First-principles data

Crystal  Symmetry  Case  Theory  Result  lab value
monoclinic Na2CaSc2O5  Cm, No. 8  -  HSE  computed direct band gap 5.70 eV; theoretical density 3.56 g/cm3  -
orthorhombic Cs2AcBr5  Pnma, No. 62  -  HSEsol  computed direct band gap 5.64 eV; computed energy gap including spin-orbit interaction 5.46 eV; theoretical density 4.75 g/cm3; E_hull (compound itself excluded from the hull) -30 meV atom⁻¹  -
trigonal Tl(PF6)Ar2  P-3m1, No. 164  -  HSE  computed direct band gap 7.65 eV  -
hexagonal K3Sb7  P6_3mc, No. 186  -  HSE  computed direct band gap 1.84 eV  -
orthorhombic CdGeN2 (cadmium germanium nitride)  Pna2_1, No. 33  -  HSE  computed direct band gap 2.26 eV  -
hexagonal K3VBr5  P6_3/mcm, No. 193  -  r2SCAN+U  computed direct band gap 2.81 eV  -
orthorhombic MgMnS2  Pnnm, No. 58  -  HSE  computed direct band gap 3.06 eV  -
LuOBr  P4/nmm  -  HSE  computed direct band gap 5.60 eV  -
Tl3ScF6  P4/mnc  -  HSE  computed direct band gap 4.79 eV  -
hexagonal KSrSb  P-62m, No. 189  -  r²SCAN  computed direct band gap 1.09 eV  -
ZnBe3O4  P-43m  -  r2SCANh  computed direct band gap 6.09 eV; theoretical density 4.08 g/cm3  -
triclinic In3Hf4Ta3O20  P-1, No. 2  -  r2SCANh  computed direct band gap 5.28 eV; computed energy gap including spin-orbit interaction 5.18 eV; E_hull (compound itself excluded from the hull) 21 meV atom⁻¹  -
trigonal Ba2ZrTiS6  P3m1, No. 156  -  HSE  computed direct band gap 0.44 eV  -
orthorhombic FeMoF6  Imma, No. 74  -  r2SCAN+U  computed direct band gap 1.23 eV  -
monoclinic Ba2AsP5  Cm, No. 8  -  HSE  computed direct band gap 0.36 eV  -
SrGe(BO3)2  R-3c  no spin  r²SCAN  computed direct band gap 5.69 eV  -
rhombohedral Rb3LiSb4O12  R3, No. 146  -  r²SCAN  computed direct band gap 2.38 eV  -
LiTl3F6  Fm-3m  -  HSE  computed direct band gap 4.52 eV; theoretical density 7.67 g/cm3  -
orthorhombic CsCuNpTe3  Cmcm, No. 63  -  HSE  computed direct band gap 1.48 eV  -
cubic MgO2 (magnesium peroxide)  Pa-3, No. 205  -  HSEsol  computed direct band gap 6.74 eV; theoretical density 3.39 g/cm3; E_hull (compound itself excluded from the hull) 119 meV atom⁻¹  density = 3.3 g/cm³; MgO2 (Pa-3): optical gap = 4.41 eV (nanostructure, UV-Vis absorption)
Na3NiSbO5  C2/m  -  r²SCAN  computed direct band gap 2.28 eV  -
SrY2O4  Cmcm  -  HSE  computed direct band gap 4.76 eV  SrY2O4 (Pnma): band gap = 6.1 eV (vacuum-ultraviolet reflectance)
hexagonal Li2CuN  P6/mmm, No. 191  -  HSE  computed direct band gap 1.16 eV; theoretical density 3.53 g/cm3; E_hull (compound itself excluded from the hull) 15 meV atom⁻¹  -
hexagonal SrTi(BO3)2  P6_3/m, No. 176  -  HSE  computed direct band gap 4.90 eV  -
Tl2BaHfTe4  I-42m  -  r2SCAN+rVV10  computed direct band gap 1.57 eV  -
Na2PdSe2  Cmc21  -  HSE  computed direct band gap 2.14 eV  -
monoclinic RbBi2F7  C2/m, No. 12  -  HSE  computed direct band gap 6.61 eV  -
CoGeTe  P21/c  -  HSE  computed direct band gap 0.99 eV  CoGeTe (orthorhombic, Pbca): band gap = 0.6 eV (approximate)
monoclinic Ba4Co2Sc2O11  Cm, No. 8  -  r2SCAN+U  computed direct band gap 1.67 eV  -
cubic LaRhH6  F-43m, No. 216  -  HSE  computed direct band gap 3.99 eV  -
Cu2GeTeI2  P3m1  -  HSE  computed direct band gap 1.64 eV  -
NbOCl2  C2/m  -  HSE  computed direct band gap 1.74 eV  -